Q: What does vdW-DF3-opt1 give for Nb6InBi (space group Pm-3)?
A: The density of electronic states g(E) within roughly 0.2 eV on either side of the Fermi level is 1.340 states/eV per atom.

Task: estimate the vdW-DF3-opt2 result for Sb (antimony) (space group I4/mmm).
Answer: density of electronic states g(E) within roughly 0.2 eV on either side of the Fermi level 0.696 states/eV per atom and average v$_F$ 13.34 10⁵ m/s

Q: What does AM05+SOC give for AlCuNiTi (space group F$\bar{4}$3m)?
A: The density of electronic states g(E) within roughly 0.2 eV on either side of the Fermi level is 0.511 states/eV per atom.

Task: estimate the r²SCAN result for VYB$_4$ (space group P6/mmm).
Answer: density of electronic states g(E) within roughly 0.2 eV on either side of the Fermi level 0.205 states/eV per atom, shear modulus (VRH average) 221.8 GPa, VRH Young's modulus 497.1 GPa, C11 544.6 GPa, C12 37.35 GPa and C13 96.05 GPa

Task: estimate the GAM result for Sr$_2$Si$_3$Al$_5$ (space group P$\bar{4}$m2) (at the lattice parameters of Sr$_2$Ga$_3$Al$_5$) (remark: doubtful).
Answer: density of electronic states g(E) within roughly 0.2 eV on either side of the Fermi level 0.418 states/eV per atom

Q: What does AM05 give for Os$_3$V$_2$ (space group I4/mmm)?
A: The density of electronic states g(E) within roughly 0.2 eV on either side of the Fermi level is 0.898 states/eV per atom.

Q: What does WC give for AgScMg$_2$ (space group P4mm) (at the lattice parameters of Mg$_2$ScCu)?
A: The density of electronic states g(E) within roughly 0.2 eV on either side of the Fermi level is 0.658 states/eV per atom and the average v$_F$ is 4.983 10⁵ m/s.

Q: What does r2SCAN+rVV10 give for TiMo$_2$Te$_6$ (space group C2/m) (remark: doubtful)?
A: The density of electronic states g(E) within roughly 0.2 eV on either side of the Fermi level is 0.352 states/eV per atom.

Task: estimate the r²SCAN result for Au$_3$Pt (space group P$\bar{6}$m2).
Answer: density of electronic states g(E) within roughly 0.2 eV on either side of the Fermi level 0.359 states/eV per atom, average v$_F$ 9.673 10⁵ m/s, direction-averaged Drude plasma frequency 7.404 eV, ħω_p,ab 7.778 eV, bare c-axis plasma frequency ω$_p$,c 6.593 eV and ⟨ρλ⟩ (orientational average) 9.095 10⁻¹⁶ Ω m²

Q: What does optB88-vdW give for PtLaGe$_2$Si (space group I4mm)?
A: The density of electronic states g(E) within roughly 0.2 eV on either side of the Fermi level is 0.283 states/eV per atom.

Q: What does MS0 give for CdZnPtRh (space group Pmmm)?
A: The density of electronic states g(E) within roughly 0.2 eV on either side of the Fermi level is 0.282 states/eV per atom.

Q: What does AM05 give for Ag$_3$Pt (space group Pm$\bar{3}$m) (under uniaxial strain of +3% in the [111] direction, other dimensions fixed)?
A: The density of electronic states g(E) within roughly 0.2 eV on either side of the Fermi level is 0.314 states/eV per atom, the average v$_F$ is 8.757 10⁵ m/s, the energy difference ΔE with respect to the unstrained lattice is 9.095 meV atom⁻¹ and the applied uniaxial stress (σ > 0 for tension) is 6.169 GPa.

Q: What does r²SCAN give for GaCuLaSc (space group F$\bar{4}$3m)?
A: The density of electronic states g(E) within roughly 0.2 eV on either side of the Fermi level is 0.812 states/eV per atom, the average v$_F$ is 2.461 10⁵ m/s, the direction-averaged Drude plasma frequency is 2.548 eV and the ⟨ρλ⟩ (orientational average) is 21.16 10⁻¹⁶ Ω m².

Q: What does LAK give for SnCuRuTi (space group I$\bar{4}$m2) (at the lattice parameters of TiRuIrSn)?
A: The density of electronic states g(E) within roughly 0.2 eV on either side of the Fermi level is 0.928 states/eV per atom and the average v$_F$ is 1.966 10⁵ m/s.

Task: estimate the PBEsol result for ScCo4Zn (space group F-43m) (+1.5% uniaxial strain along [111]).
Answer: density of electronic states g(E) within roughly 0.2 eV on either side of the Fermi level 1.272 states/eV per atom, spin polarisation in the vicinity of the Fermi level -64.33 %, max. atomic spin moment m$_s$ 1.261 μ_B, energy difference ΔE with respect to the unstrained lattice 1.410 meV atom⁻¹ and applied uniaxial stress (σ > 0 for tension) 2.690 GPa

Task: estimate the HISS result for Al$_3$CoCr$_2$ (space group P4/mmm) (remark: not the ground state; doubtful: it relaxed to a cell whose proportions differ from the given one's by over 8%).
Answer: density of electronic states g(E) within roughly 0.2 eV on either side of the Fermi level 0.202 states/eV per atom, spin polarisation in the vicinity of the Fermi level 37.17 %, shear modulus (VRH average) 77.57 GPa, VRH Young's modulus 188.7 GPa, C11 215.1 GPa and C12 59.49 GPa

Q: What does LDA give for IrTaZr$_2$ (space group P4$_2$/mmc)?
A: The density of electronic states g(E) within roughly 0.2 eV on either side of the Fermi level is 0.878 states/eV per atom.

Q: What does WC give for CoCr$_2$ (space group Fd$\bar{3}$m) (remark: doubtful: the average over energy may be far from the value at the Fermi level itself, and can even change the other way)?
A: The density of electronic states g(E) within roughly 0.2 eV on either side of the Fermi level is 1.091 states/eV per atom.

Q: What does r²SCAN give for VSi (space group P2$_1$3)?
A: The density of electronic states g(E) within roughly 0.2 eV on either side of the Fermi level is 0.447 states/eV per atom.

Q: What does PBEsol give for L21 AlFeCo$_2$ (-2% equibiaxial strain in (001))?
A: The density of electronic states g(E) within roughly 0.2 eV on either side of the Fermi level is 0.307 states/eV per atom, the average v$_F$ is 5.490 10⁵ m/s, the spin polarisation in the vicinity of the Fermi level is 40.00 %, the max. atomic spin moment m$_s$ is 2.709 μ_B, the energy difference ΔE with respect to the unstrained lattice is 7.478 meV atom⁻¹ and the ⟨σ$_∥$⟩ (tension positive) is -5.503 GPa.
In the lab, CoFe0.5Al0.5 (Pm-3m) shows an ordered moment of 2.68 μB (film, 10 nm, for Fe, 300 K, XMCD sum rules).

Q: What does PBEsol give for RuPt (space group R$\bar{3}$m)?
A: The density of electronic states g(E) within roughly 0.2 eV on either side of the Fermi level is 1.371 states/eV per atom, the average v$_F$ is 4.429 10⁵ m/s, the direction-averaged Drude plasma frequency is 8.227 eV, the ħω_p,ab is 8.158 eV, the bare c-axis plasma frequency ω$_p$,c is 8.365 eV and the ⟨ρλ⟩ (orientational average) is 4.093 10⁻¹⁶ Ω m².

Q: What does OFR2 give for IrCs$_2$ClBr$_5$ (space group I4mm)?
A: The density of electronic states g(E) within roughly 0.2 eV on either side of the Fermi level is 0.796 states/eV per atom, the spin polarisation in the vicinity of the Fermi level is -69.35 % and the max. atomic spin moment m$_s$ is 0.567 μ_B.

Task: estimate the PBEsol result for Fe$_2$CaSi$_2$ (space group I4/mmm) (uniaxial strain ∥ [100]: -1%).
Answer: density of electronic states g(E) within roughly 0.2 eV on either side of the Fermi level 0.820 states/eV per atom, spin polarisation in the vicinity of the Fermi level -44.53 %, max. atomic spin moment m$_s$ 0.765 μ_B, energy difference ΔE with respect to the unstrained lattice 0.744 meV atom⁻¹ and applied uniaxial stress (σ > 0 for tension) -1.569 GPa

Task: estimate the vdW-DF3-opt1 result for B1 zirconium nitride (uniaxial strain ∥ [111]: -3%).
Answer: density of electronic states g(E) within roughly 0.2 eV on either side of the Fermi level 0.318 states/eV per atom, average v$_F$ 10.19 10⁵ m/s, energy difference ΔE with respect to the unstrained lattice 11.06 meV atom⁻¹ and applied uniaxial stress (σ > 0 for tension) -9.691 GPa

Task: estimate the SG4 result for VTa$_2$Si$_2$Ge (space group Cmmm).
Answer: density of electronic states g(E) within roughly 0.2 eV on either side of the Fermi level 0.538 states/eV per atom

Q: What does rSCAN give for BaPt4In (space group F-43m)?
A: The density of electronic states g(E) within roughly 0.2 eV on either side of the Fermi level is 0.300 states/eV per atom.

Task: estimate the r2SCAN+SOC result for Ti$_5$Zn (space group P$\bar{6}$m2) (at the lattice parameters of MgTi$_5$).
Answer: density of electronic states g(E) within roughly 0.2 eV on either side of the Fermi level 0.882 states/eV per atom

Task: estimate the optB86b-vdW result for CuNi$_2$PdSc$_4$ (space group R$\bar{3}$m).
Answer: density of electronic states g(E) within roughly 0.2 eV on either side of the Fermi level 0.678 states/eV per atom

Task: estimate the HISS+SOC result for InCuAgY (space group F$\bar{4}$3m).
Answer: density of electronic states g(E) within roughly 0.2 eV on either side of the Fermi level 0.242 states/eV per atom and average v$_F$ 9.320 10⁵ m/s

Q: What does LDA give for Pd$_3$Mo (space group I4/mmm)?
A: The density of electronic states g(E) within roughly 0.2 eV on either side of the Fermi level is 0.764 states/eV per atom and the average v$_F$ is 3.768 10⁵ m/s.

Task: estimate the r²SCAN result for RhCaN (space group P4/mmm).
Answer: density of electronic states g(E) within roughly 0.2 eV on either side of the Fermi level 0.406 states/eV per atom, average v$_F$ 6.975 10⁵ m/s, direction-averaged Drude plasma frequency 5.915 eV, ħω_p,ab 2.549 eV, bare c-axis plasma frequency ω$_p$,c 9.589 eV and ⟨ρλ⟩ (orientational average) 10.93 10⁻¹⁶ Ω m²

Q: What does r2SCAN-L give for Mn$_2$Sr$_2$OSe$_2$F$_2$ (space group I4/mmm) (at 12 gigapascals) (remark: doubtful)?
A: The density of electronic states g(E) within roughly 0.2 eV on either side of the Fermi level is 0.193 states/eV per atom.